Calculated properties

Within r2SCAN+U+rVV10, Mn2V3O8 (Pca21) is found to have a largest atom-resolved magnetic moment of 4.07 μ_B, a volume magnetization μ0M of 1.06 T and a lowest energy among non-FM spin configurations, referenced to FM of 2 meV per magnetic atom.
Within r2SCAN, LaFeAl4 (Pmma) is found to have a largest atom-resolved magnetic moment of 1.60 μ_B, a volume magnetization μ0M of 0.00 T, a magnitude of the spin polarization at the Fermi level of 0.00 % and a lowest energy among non-FM spin configurations, referenced to FM of -65 meV per magnetic atom.
Within r2SCAN, MnFe6Sn (Cmmm) is found to have a largest atom-resolved magnetic moment of 3.54 μ_B, a volume magnetization μ0M of 2.17 T, a magnitude of the spin polarization at the Fermi level of 46 % and a lowest energy among non-FM spin configurations, referenced to FM of 5 meV per magnetic atom.
CuNi3O6 (R3) was studied in r2SCAN, where its largest atom-resolved magnetic moment equals 1.33 μ_B, its volume magnetization μ0M equals 0.13 T, its magnitude of the spin polarization at the Fermi level equals 100 % and its lowest energy among non-FM spin configurations, referenced to FM equals -24 meV per magnetic atom.
Within r2SCAN+rVV10, Sc2CoCuSn2 (Pmc21) is found to have a largest atom-resolved magnetic moment of 1.46 μ_B, a volume magnetization μ0M of 0.00 T, a magnitude of the spin polarization at the Fermi level of 0.00 % and a lowest energy among non-FM spin configurations, referenced to FM of -53 meV per magnetic atom.
Within r2SCAN+rVV10, Ba3Sn2 (P4/mbm) (remark: the magnetic order is undecided) is found to have a largest atom-resolved magnetic moment of 0.08 μ_B, a volume magnetization μ0M of 0.02 T and a magnitude of the spin polarization at the Fermi level of 28 %.
Fe5Ga3Ge2 (C2/m) was studied in r2SCAN, where its largest atom-resolved magnetic moment equals 2.51 μ_B, its volume magnetization μ0M equals 0.00 T, its magnitude of the spin polarization at the Fermi level equals 0.00 % and its lowest energy among non-FM spin configurations, referenced to FM equals -152 meV per magnetic atom.
Within r2SCAN, Ni2V4O9 (Cc) is found to have a largest atom-resolved magnetic moment of 1.55 μ_B, a volume magnetization μ0M of 0.16 T and a lowest energy among non-FM spin configurations, referenced to FM of -42 meV per magnetic atom.
Within r2SCAN+U, Li4GaCr3O8 (P2/m) is found to have a largest atom-resolved magnetic moment of 2.43 μ_B, a volume magnetization μ0M of 0.00 T and a lowest energy among non-FM spin configurations, referenced to FM of -33 meV per magnetic atom.
CaGdSb (I4/mmm) was studied in r2SCAN, where its largest atom-resolved magnetic moment equals 7.57 μ_B, its volume magnetization μ0M equals 1.02 T, its magnitude of the spin polarization at the Fermi level equals 29 % and its lowest energy among non-FM spin configurations, referenced to FM equals 6 meV per magnetic atom.
Co3Ni8 (C2/m) was studied in r2SCAN, where its largest atom-resolved magnetic moment equals 2.00 μ_B, its volume magnetization μ0M equals 1.14 T, its magnitude of the spin polarization at the Fermi level equals 69 % and its lowest energy among non-FM spin configurations, referenced to FM equals 32 meV per magnetic atom.
Within r2SCAN, UOsGa3 (Pnma) is found to have a largest atom-resolved magnetic moment of 2.26 μ_B, a volume magnetization μ0M of 0.00 T, a magnitude of the spin polarization at the Fermi level of 0.00 % and a lowest energy among non-FM spin configurations, referenced to FM of -45 meV per magnetic atom.
Within r2SCAN+U, Cu3MgV4O14 (P1) (remark: the magnetic order is undecided) is found to have a largest atom-resolved magnetic moment of 0.73 μ_B, a volume magnetization μ0M of 0.04 T and a lowest energy among non-FM spin configurations, referenced to FM of -5 meV per magnetic atom.
LiTiO2 (Fd-3m) was studied in r2SCAN, where its largest atom-resolved magnetic moment equals 0.51 μ_B, its volume magnetization μ0M equals 0.00 T, its magnitude of the spin polarization at the Fermi level equals 0.00 % and its lowest energy among non-FM spin configurations, referenced to FM equals -8 meV per magnetic atom.
Within r2SCAN+U, Bi2NiO6 (P42/mnm) is found to have a largest atom-resolved magnetic moment of 1.69 μ_B, a volume magnetization μ0M of 0.00 T and a lowest energy among non-FM spin configurations, referenced to FM of -12 meV per magnetic atom.
UCo2Ge2 (I4/mmm) was studied in r2SCAN, where its largest atom-resolved magnetic moment equals 2.30 μ_B, its volume magnetization μ0M equals 0.04 T, its magnitude of the spin polarization at the Fermi level equals 11 % and its lowest energy among non-FM spin configurations, referenced to FM equals -70 meV per magnetic atom.
Within r2SCAN+U, GeVO(PO4) (P-1) is found to have a largest atom-resolved magnetic moment of 1.54 μ_B, a volume magnetization μ0M of 0.00 T and a lowest energy among non-FM spin configurations, referenced to FM of -1 meV per magnetic atom.
pyrochlore Lu2Mn2O7 was studied in r2SCAN+U, where its largest atom-resolved magnetic moment equals 2.69 μ_B, its volume magnetization μ0M equals 0.59 T and its lowest energy among non-FM spin configurations, referenced to FM equals 5 meV per magnetic atom. Experimentally, it has a saturation moment per atom of 0.4727 μB (powder, 5 K, magnetization versus field).
Within r2SCAN, CsN (Immm) is found to have a largest atom-resolved magnetic moment of 0.26 μ_B, a volume magnetization μ0M of 0.00 T and a lowest energy among non-FM spin configurations, referenced to FM of -18 meV per magnetic atom.
Within r2SCAN, LiRuO3 (R3c) is found to have a largest atom-resolved magnetic moment of 1.27 μ_B, a volume magnetization μ0M of 0.00 T and a lowest energy among non-FM spin configurations, referenced to FM of -219 meV per magnetic atom.
Within r2SCAN, Nb4CrSi3 (I4/mcm) is found to have a largest atom-resolved magnetic moment of 2.49 μ_B, a volume magnetization μ0M of 0.00 T, a magnitude of the spin polarization at the Fermi level of 0.00 % and a lowest energy among non-FM spin configurations, referenced to FM of -290 meV per magnetic atom.
Cd2MnTe3 (P3m1) was studied in r2SCAN, where its largest atom-resolved magnetic moment equals 4.41 μ_B, its volume magnetization μ0M equals 0.00 T and its lowest energy among non-FM spin configurations, referenced to FM equals -40 meV per magnetic atom.
Fe2(SO4)3 (P21/c) was studied in r2SCAN+U, where its largest atom-resolved magnetic moment equals 4.06 μ_B, its volume magnetization μ0M equals 0.00 T and its lowest energy among non-FM spin configurations, referenced to FM equals -16 meV per magnetic atom. Measurements on it find an ordered moment of 4.52 μB (monoclinic, for Fe, 4.2 K, both Fe sites constrained equal, powder neutron diffraction).
Fe4Ti2O9 (P1) was studied in r2SCAN+U, where its largest atom-resolved magnetic moment equals 3.89 μ_B, its volume magnetization μ0M equals 0.00 T and its lowest energy among non-FM spin configurations, referenced to FM equals -125 meV per magnetic atom.
Fe4CoAl2 (R-3m) was studied in r2SCAN, where its largest atom-resolved magnetic moment equals 2.69 μ_B, its volume magnetization μ0M equals 1.50 T, its magnitude of the spin polarization at the Fermi level equals 31 % and its lowest energy among non-FM spin configurations, referenced to FM equals 37 meV per magnetic atom.
spinel CoFe2O4 (Fd-3m) was studied in r2SCAN, where its largest atom-resolved magnetic moment equals 3.86 μ_B, its volume magnetization μ0M equals 1.08 T and its lowest energy among non-FM spin configurations, referenced to FM equals -145 meV per magnetic atom. Measurements on it find a saturation magnetisation of 0.534 T (spinel, 298 K).
Within r2SCAN, MnGaGe (P4/nmm) is found to have a largest atom-resolved magnetic moment of 3.43 μ_B, a volume magnetization μ0M of 0.00 T, a magnitude of the spin polarization at the Fermi level of 0.00 % and a lowest energy among non-FM spin configurations, referenced to FM of -19 meV per magnetic atom. Experiment gives MnGaGe (P4/nmm) an ordered moment of 1.66 μB (Cu2Sb type, for Mn, M(I) site) and a saturation magnetisation of 0.417 T (293 K).
Within r2SCAN, ZrFe4Al8 (I4/mmm) is found to have a largest atom-resolved magnetic moment of 1.89 μ_B, a volume magnetization μ0M of 0.40 T, a magnitude of the spin polarization at the Fermi level of 8 % and a lowest energy among non-FM spin configurations, referenced to FM of 14 meV per magnetic atom.
VMoAs2 (Pmc21) was studied in r2SCAN, where its largest atom-resolved magnetic moment equals 1.31 μ_B, its volume magnetization μ0M equals 0.00 T, its magnitude of the spin polarization at the Fermi level equals 0.00 % and its lowest energy among non-FM spin configurations, referenced to FM equals -32 meV per magnetic atom.
Ba3CoO5 (P4/ncc) was studied in r2SCAN, where its largest atom-resolved magnetic moment equals 2.91 μ_B, its volume magnetization μ0M equals 0.00 T and its lowest energy among non-FM spin configurations, referenced to FM equals -3 meV per magnetic atom.
EuCo9Si2 (I41/amd) was studied in r2SCAN, where its largest atom-resolved magnetic moment equals 6.72 μ_B, its volume magnetization μ0M equals 0.46 T, its magnitude of the spin polarization at the Fermi level equals 50 % and its lowest energy among non-FM spin configurations, referenced to FM equals -42 meV per magnetic atom.
Within r2SCAN, Ce5Ti2O12 (C2/m) (remark: the magnetic order is undecided) is found to have a largest atom-resolved magnetic moment of 0.85 μ_B, a volume magnetization μ0M of 0.17 T, a magnitude of the spin polarization at the Fermi level of 99 % and a lowest energy among non-FM spin configurations, referenced to FM of 1 meV per magnetic atom.